ZrTaS4 (C2/m) / r2SCAN+rVV10 / elastic stiffness constant C$_{11}$ 48.1 GPa / elastic stiffness constant C$_{12}$ 10.6 GPa / elastic stiffness constant C$_{13}$ 33.9 GPa / elastic stiffness constant C$_{22}$ 165 GPa / elastic stiffness constant C$_{23}$ 31.0 GPa / elastic stiffness constant C$_{33}$ 112 GPa
La$_6$Ru$_2$Ga (C2/m) / r2SCAN meta-GGA / elastic stiffness constant C$_{46}$ 1.7 GPa
La$_3$Ni$_2$Ga$_4$ (C2/m) / r2SCAN meta-GGA / elastic stiffness constant C$_{11}$ 131 GPa / elastic stiffness constant C$_{12}$ 58.2 GPa / elastic stiffness constant C$_{13}$ 37.4 GPa / elastic stiffness constant C$_{22}$ 126 GPa / elastic stiffness constant C$_{23}$ 53.3 GPa / elastic stiffness constant C$_{33}$ 107 GPa
MnHfO4 (P2/c) / r2SCAN+U / elastic stiffness constant C$_{46}$ -14.2 GPa
PdCuAl (Cmcm) / r2SCAN meta-GGA / elastic stiffness constant C$_{44}$ 62.8 GPa / elastic stiffness constant C$_{55}$ 109 GPa / elastic stiffness constant C$_{66}$ 85.5 GPa
BaYMnS$_4$ (P-1) / r2SCAN meta-GGA / elastic stiffness constant C$_{44}$ 27.5 GPa / elastic stiffness constant C$_{55}$ 19.6 GPa / elastic stiffness constant C$_{66}$ 14.3 GPa / elastic stiffness constant C$_{14}$ 1.8 GPa / elastic stiffness constant C$_{15}$ 1.1 GPa / elastic stiffness constant C$_{16}$ -9.8 GPa
PrRuGe (P4/nmm) / r2SCAN meta-GGA / elastic stiffness constant C$_{11}$ 175 GPa / elastic stiffness constant C$_{12}$ 61.8 GPa / elastic stiffness constant C$_{13}$ 51.1 GPa / elastic stiffness constant C$_{33}$ 102 GPa / elastic stiffness constant C$_{44}$ 27.2 GPa / elastic stiffness constant C$_{66}$ 91.0 GPa
C$_6$H$_{14}$AgClN$_2$O$_4$ (P2$_1$/m) / r2SCAN+rVV10 / elastic stiffness constant C$_{11}$ 32.1 GPa / elastic stiffness constant C$_{12}$ 14.2 GPa / elastic stiffness constant C$_{13}$ 6.1 GPa / elastic stiffness constant C$_{22}$ 39.3 GPa / elastic stiffness constant C$_{23}$ 12.4 GPa / elastic stiffness constant C$_{33}$ 25.9 GPa
La3NiIr2Sn3 (P-62m) / r2SCAN meta-GGA / elastic stiffness constant C$_{11}$ 156 GPa / elastic stiffness constant C$_{12}$ 67.4 GPa / elastic stiffness constant C$_{13}$ 77.3 GPa / elastic stiffness constant C$_{33}$ 166 GPa / elastic stiffness constant C$_{44}$ 50.3 GPa
Li$_2$Ca$_2$P$_6$O$_{18}$·8H$_2$O (P-1) / r2SCAN meta-GGA / elastic stiffness constant C$_{11}$ 83.5 GPa / elastic stiffness constant C$_{12}$ 19.6 GPa / elastic stiffness constant C$_{13}$ 26.6 GPa / elastic stiffness constant C$_{22}$ 59.6 GPa / elastic stiffness constant C$_{23}$ 27.3 GPa / elastic stiffness constant C$_{33}$ 79.7 GPa
MgCoRuGe (F-43m) / r2SCAN meta-GGA / elastic stiffness constant C$_{11}$ 260 GPa / elastic stiffness constant C$_{12}$ 101 GPa / elastic stiffness constant C$_{44}$ 93.5 GPa
SrMg$_4$Si$_3$ (P4/mmm) / r2SCAN meta-GGA / elastic stiffness constant C$_{11}$ 123 GPa / elastic stiffness constant C$_{12}$ 18.4 GPa / elastic stiffness constant C$_{13}$ 28.3 GPa / elastic stiffness constant C$_{33}$ 120 GPa / elastic stiffness constant C$_{44}$ 49.3 GPa / elastic stiffness constant C$_{66}$ 39.1 GPa
BaNb(PO$_4$)$_2$ (C2/m) / r2SCAN meta-GGA / elastic stiffness constant C$_{44}$ 44.2 GPa / elastic stiffness constant C$_{55}$ 34.3 GPa / elastic stiffness constant C$_{66}$ 36.8 GPa / elastic stiffness constant C$_{15}$ -14.2 GPa / elastic stiffness constant C$_{25}$ -18.8 GPa / elastic stiffness constant C$_{35}$ -7.3 GPa
Sr$_2$Fe$_3$O$_3$Se$_2$ (Pbam) / r2SCAN meta-GGA / elastic stiffness constant C$_{44}$ 55.0 GPa / elastic stiffness constant C$_{55}$ 67.8 GPa / elastic stiffness constant C$_{66}$ 36.9 GPa
Nd$_3$Si$_2$O$_8$Cl (Pnma) / r2SCAN meta-GGA / elastic stiffness constant C$_{44}$ 48.3 GPa / elastic stiffness constant C$_{55}$ 62.2 GPa / elastic stiffness constant C$_{66}$ 22.4 GPa
rock-salt ZrN / r2SCAN meta-GGA / elastic stiffness constant C$_{11}$ 555 GPa / elastic stiffness constant C$_{12}$ 119 GPa / elastic stiffness constant C$_{44}$ 125 GPa [experiment: C11 = 471 GPa (rock salt), C12 = 88 GPa (295 K, neutron scattering), C44 = 138 GPa (295 K, neutron scattering)]
Sc$_3$Zn$_4$Ga$_4$ (Immm) / r2SCAN meta-GGA / elastic stiffness constant C$_{44}$ 41.6 GPa / elastic stiffness constant C$_{55}$ 72.7 GPa / elastic stiffness constant C$_{66}$ 68.9 GPa
CaMgIrSn (Cmc21) / r2SCAN meta-GGA / elastic stiffness constant C$_{44}$ 35.0 GPa / elastic stiffness constant C$_{55}$ 61.2 GPa / elastic stiffness constant C$_{66}$ 30.8 GPa
TbBe$_{13}$ (Fm-3c) / r2SCAN meta-GGA / elastic stiffness constant C$_{11}$ 305 GPa / elastic stiffness constant C$_{12}$ 18.6 GPa / elastic stiffness constant C$_{44}$ 126 GPa
B2 YSb / r2SCAN+rVV10 (remark: elastically unstable) / elastic stiffness constant C$_{11}$ 96.3 GPa / elastic stiffness constant C$_{12}$ 56.6 GPa / elastic stiffness constant C$_{44}$ -38.3 GPa
ZrV$_2$Se$_4$ (Cm) / r2SCAN meta-GGA / elastic stiffness constant C$_{44}$ 49.5 GPa / elastic stiffness constant C$_{55}$ 44.1 GPa / elastic stiffness constant C$_{66}$ 39.7 GPa / elastic stiffness constant C$_{15}$ -10.2 GPa / elastic stiffness constant C$_{25}$ 7.6 GPa / elastic stiffness constant C$_{35}$ 10.5 GPa
MgPtAuIn (F-43m) / r2SCAN meta-GGA / elastic stiffness constant C$_{11}$ 134 GPa / elastic stiffness constant C$_{12}$ 122 GPa / elastic stiffness constant C$_{44}$ 59.1 GPa
CoRuSb$_4$ (P2/m) / r2SCAN meta-GGA / elastic stiffness constant C$_{44}$ 54.2 GPa / elastic stiffness constant C$_{55}$ 116 GPa / elastic stiffness constant C$_{66}$ 96.7 GPa / elastic stiffness constant C$_{15}$ -8.1 GPa / elastic stiffness constant C$_{25}$ -0.8 GPa / elastic stiffness constant C$_{35}$ 8.0 GPa
BaGeS$_3$ (P2$_1$/c) / r2SCAN+rVV10 / elastic stiffness constant C$_{44}$ 21.7 GPa / elastic stiffness constant C$_{55}$ 10.3 GPa / elastic stiffness constant C$_{66}$ 14.3 GPa / elastic stiffness constant C$_{15}$ -6.0 GPa / elastic stiffness constant C$_{25}$ -0.4 GPa / elastic stiffness constant C$_{35}$ -11.2 GPa